{"formula": "H4MnAs3NS6", "sg": "R3", "case": "+2.25% (0001) biaxial strain", "xc": "r2SCAN0", "maximum atom-resolved spin moment [μ_B]": 4.616}
{"formula": "elemental sulfur", "sg": "C2/c", "xc": "HSE06+D3", "unit-cell parameter a [Å]": 12.88, "b lattice parameter [Å]": 10.49, "cell length c [Å]": 8.701, "theoretical density [g/cc]": 1.901, "mean nearest-neighbour distance [Å]": 2.027, "β angle of the conventional unit cell [°]": 107.6, "expt.": "S (S8 molecular solid, Fddd): density 2.07 g/cm³ (298 K)"}
{"formula": "C10H6Ga2F4N4", "sg": "C2/m", "xc": "HISS", "theoretical E_gap [eV]": 5.32}
{"formula": "Rb2CdGeSe4", "sg": "I-4", "case": "on the lattice of K2CdGeSe4", "xc": "LDA", "effective mass of electrons [mₑ]": 0.24}
{"formula": "Sr2AlNbO6", "sg": "Fm-3m", "case": "-3% biaxial strain in the (001) plane", "xc": "LMBJ", "effective mass of electrons [mₑ]": 1.15}
{"formula": "Y4Hf3", "sg": "I4/mmm", "case": "+2% (001) biaxial strain", "xc": "PET-OMat-S (machine-learned potential)", "E_strained − E_unstrained [meV atom⁻¹]": 3.976, "mean biaxial stress (tension positive) [GPa]": 1.111}
{"formula": "HgInAsS", "sg": "R3m", "xc": "PET-MAD-S 1.6 (machine-learned potential)", "G_Hill [GPa]": 19.68, "Young's modulus (Voigt–Reuss–Hill average) [GPa]": 52.64, "elastic constant C11 [GPa]": 82.24, "elastic constant C12 [GPa]": 38.27, "elastic constant C13 [GPa]": 36.61, "elastic constant C33 [GPa]": 99.72}
{"formula": "VRh3", "sg": "Pm-3m", "case": "+0.8% biaxial strain in the (001) plane", "xc": "MS-PBEl", "cell volume per atom [Å^3/atom]": 13.5, "expt.": "unstrained VRh3 (Pm-3m): volume 13.66 Å³/atom (diffraction)"}
{"formula": "Cu2PbSnSeTe3", "sg": "Ama2", "xc": "PBEsol", "E_f [eV per atom]": -0.11}
{"formula": "C4H6N2Se2Ge", "sg": "Pmmn", "xc": "rVV10", "remark": "doubtful: it relaxed to a cell whose proportions differ from the given one's by over 8%", "E_f [eV per atom]": 0.02}
{"formula": "PbMn2Cl6", "sg": "P-31m", "xc": "PBEsol", "remark": "doubtful", "hole effective mass (harmonic mean over directions) [mₑ]": 1.214}
{"formula": "Ag2ZnSiSeTe3", "sg": "Cm", "xc": "HSE06", "cell volume per atom [Å^3/atom]": 28.6}
{"formula": "InFeB2O6", "sg": "R-3", "case": "spins up-up-down", "xc": "LDA+U", "maximum atom-resolved spin moment [μ_B]": 3.961, "energy difference E − E(ferromagnetic start) [meV per Fe atom]": -13.90}
{"formula": "Ti3V2", "sg": "R-3m", "xc": "SOGGA11", "density of states N(E) averaged over approximately EF ± 0.2 eV [states/eV per atom]": 1.855}
{"formula": "ZrMn2Zn3", "sg": "P4/mmm", "case": "-2% (001) biaxial strain", "xc": "r²SCAN", "cell volume per atom [Å^3/atom]": 15.4}
{"formula": "titanium(IV) oxide", "sg": "P63/mmc", "xc": "r²SCAN", "median of the optical transition energies [eV]": 6.894}
{"formula": "Na3Ba3As2Bi", "sg": "P-62m", "case": "pressure: 4.5 GPa", "xc": "LDA", "hole effective mass (harmonic mean over directions) [mₑ]": 0.205}
{"formula": "Mg2LaTaO6", "sg": "R-3", "case": "[11-20] axis strained uniaxially by +3%", "xc": "PBEsol", "remark": "doubtful: two programs disagree under PBEsol", "effective mass of electrons [mₑ]": 0.86}
{"formula": "Ni3PdSn3", "sg": "Cm", "xc": "PBEsol", "theoretical E_gap [eV]": 0.00}
{"formula": "Li2InAlSSe3", "sg": "P1", "xc": "r²SCAN", "E_f [eV per atom]": -1.21}
{"formula": "CaY2O4", "sg": "Fd-3m", "xc": "PBEsol", "νH": 0.322, "speed of sound (longitudinal, polycrystalline) [km/s]": 6.548, "shear sound speed (polycrystalline) [km/s]": 3.358, "Debye temperature from elastic wave velocities [K]": 449.0}
{"formula": "beta-Si3N4", "sg": "P63/m", "case": "-1.6% uniaxial strain along [0001]", "xc": "PBEsol", "theoretical Eg^dir [eV]": 4.610, "expt.": "unstrained Si3N4 (c (cubic), Fd-3m): band gap 4.8 eV"}
{"formula": "manganic fluoride", "sg": "Pm-3m", "xc": "r²SCAN", "cell volume per atom [Å^3/atom]": 14.0, "expt.": "MnF3 (C2/c): volume 12.55 Å³/atom (diffraction)"}
{"formula": "CoAl6", "sg": "R-3m", "case": "spins alternating (11-20) planes", "xc": "PBEsol", "cell volume per atom [Å^3/atom]": 14.9}
{"formula": "AuLi2", "sg": "I41/amd", "xc": "LDA", "remark": "doubtful: it includes the strain energy of another functional's geometry", "energy relative to the Immm phase [meV atom⁻¹]": 37.12}
{"formula": "AlGaS2", "sg": "Cm", "xc": "rVV10", "cell volume per atom [Å^3/atom]": 22.4}
{"formula": "MgZrIrCo", "sg": "P-43m", "xc": "r²SCAN", "remark": "doubtful", "ΔE relative to the F-43m configuration [meV atom⁻¹]": -16.20}
{"formula": "Co2AlSi2", "sg": "P-3m1", "xc": "vdW-DF2", "theoretical E_gap [eV]": 0.00}
{"formula": "FrRb2TaTe4", "sg": "I-42m", "case": "atomic ordering with I-42m symmetry", "xc": "PET-MAD-S 1.6 (machine-learned potential)", "cell volume per atom [Å^3/atom]": 45.9}
{"formula": "HfO3", "sg": "Cmcm", "case": "+0.5% (010) biaxial strain", "xc": "r2SCAN+D3(BJ)", "cell volume per atom [Å^3/atom]": 11.6}
{"formula": "Y4SnBiS2", "sg": "P2/m", "xc": "r2SCAN+SOC", "E_f [eV per atom]": -1.59}
{"formula": "Pd6Si", "sg": "P4/mmm", "case": "pressure: 4 GPa", "xc": "WC", "density of states N(E) averaged over approximately EF ± 0.2 eV [states/eV per atom]": 0.599}